Al$_{2}$PAs, film with its surfaces parallel to the (110) planes, roughly 8 Å in thickness, outermost As sites occupied by N
functional: HISS+SOC
calculated VBM–CBM gap: 2.23 eV

L12 TiPt3 in Pm-3m
functional: vdW-DF2
calculated VBM–CBM gap: 0.00 eV

orthorhombic BaLaNO in #29, (100) facet, 11.1 Å thick layer
functional: HISS
calculated VBM–CBM gap: 1.64 eV

barium platinate in P6<sub>3</sub>mc
functional: revM06
calculated VBM–CBM gap: 5.87 eV

tetragonal CaScTaIr$_{2}$ in #119
functional: DFT-HSE06
calculated VBM–CBM gap: 0.00 eV

monoclinic In$_{2}$Sb$_{4}$Se$_{4}$Te$_{5}$ in #8, 2D sheet, thickness of 2 layers
functional: r²SCAN+D3(BJ)-ATM
calculated VBM–CBM gap: 0.46 eV

monoclinic Ga$_{2}$Al$_{3}$As$_{5}$ in #8, (010) facet, 4.0 Å thick layer
functional: HSE03
calculated VBM–CBM gap: 2.31 eV

orthorhombic Cs$_{3}$NaTe$_{4}$ in #71, (100) facet, 8.6 Å thick layer
functional: SCAN+rVV10
calculated VBM–CBM gap: 0.00 eV

antifluorite Mg$_{2}$C, (111) facet, 15.7 Å thick layer
functional: DFT-HSE06
calculated VBM–CBM gap: 1.45 eV

cubic CmO in #225
functional: DFT-PBEsol
remark: not the ground state; doubtful
calculated VBM–CBM gap: 0.00 eV

InNiF6 in R-3, (10-10) surface, 5.8 Å film
functional: DFT-r2SCAN
remark: doubtful: the cells may be in different spin or electronic states, so their differences needn't come from the stated change
calculated VBM–CBM gap: 0.55 eV

tetragonal CdHg$_{2}$S$_{3}$ in #119
functional: DFT-r2SCAN
calculated VBM–CBM gap: 0.33 eV

tetragonal Mn$_{3}$B$_{2}$ in #127
functional: AM05
calculated VBM–CBM gap: 0.00 eV

LaPt2Ge in Pnma, (110) surface, 7.7 Å film
functional: DFT-HSE06
calculated VBM–CBM gap: 0.00 eV

rhombohedral YHfP$_{2}$ in #166, (11$\bar{2}$0) facet, 3.8 Å thick layer
functional: DFT-PBEsol
calculated VBM–CBM gap: 0.00 eV

tetragonal MgLaPdSi$_{2}$ in #119, (100) facet, 12.5 Å thick layer
functional: DFT-r2SCAN
calculated VBM–CBM gap: 0.00 eV

tetragonal CaMgY$_{2}$ in #123, (110) facet, 7.9 Å thick layer
functional: DFT-HSE06
calculated VBM–CBM gap: 0.00 eV

monoclinic Ir$_{2}$Co$_{2}$NiAl$_{5}$ in #10
functional: PBEsol+DMFT
calculated VBM–CBM gap: 0.00 eV

monoclinic Ti$_{3}$CuAl$_{2}$ in #10, (001) facet, 6.8 Å thick layer
functional: vdW-DF3-opt2
calculated VBM–CBM gap: 0.00 eV

orthorhombic ScZrGa$_{4}$ in #44, (010) facet, 9.8 Å thick layer
functional: DFT-HSE06
calculated VBM–CBM gap: 0.00 eV

orthorhombic Y$_{3}$GaSe$_{2}$ in #71, (010) facet, 14.4 Å thick layer
functional: DFT-HSE06
calculated VBM–CBM gap: 0.00 eV

orthorhombic LaFeAl$_{4}$ in #51
functional: r²SCAN+SOC
calculated VBM–CBM gap: 0.00 eV

tetragonal SrRuIrSi$_{2}$ in #119, (100) facet, 10.4 Å thick layer
functional: HSEsol
calculated VBM–CBM gap: 0.00 eV

scrutinyite (PbO$_{2}$), (010) facet, 11.9 Å thick layer
functional: GAM
calculated VBM–CBM gap: 0.22 eV
observed: bulk PbO2 (β, P42/mnm): optical gap = 1.7 eV

tetragonal double perovskite Ba$_{2}$YTaO$_{6}$
functional: DD-r²SCANH
calculated VBM–CBM gap: 5.88 eV
observed: Ba2YTaO6 (Fm-3m): band gap = 4.6 eV (powder, diffuse reflectance)

monoclinic Mg$_{3}$ZnCd$_{2}$Se$_{3}$Te$_{3}$ in #8
functional: DFT-PBEsol
calculated VBM–CBM gap: 1.13 eV

hexagonal NiWP$_{2}$ in #194, (10$\bar{1}$0) facet, 11.5 Å thick layer
functional: HSEsol
calculated VBM–CBM gap: 0.00 eV

monoclinic W$_{2}$Mo$_{3}$S$_{2}$Se$_{8}$ in #8, 2D sheet, 1 ML
functional: optB88-vdW
calculated VBM–CBM gap: 1.54 eV

hexagonal RbAuTe in #194, (11$\bar{2}$0) facet, 4.7 Å thick layer
functional: HSE12s
calculated VBM–CBM gap: 2.04 eV

trigonal TiNbNi$_{2}$Zn$_{2}$ in #164, (10$\bar{1}$0) facet, 14.7 Å thick layer
functional: DFT-HSE06
calculated VBM–CBM gap: 0.00 eV

orthorhombic Fe$_{3}$Al$_{2}$B$_{2}$ in #65, (100) facet, 4.3 Å thick layer
functional: DFT-HSE06
calculated VBM–CBM gap: 0.00 eV

Ti$_{6}$C$_{5}$, film with its surfaces parallel to the (110) planes, around 9 Å in thickness
functional: HISS
calculated VBM–CBM gap: 0.00 eV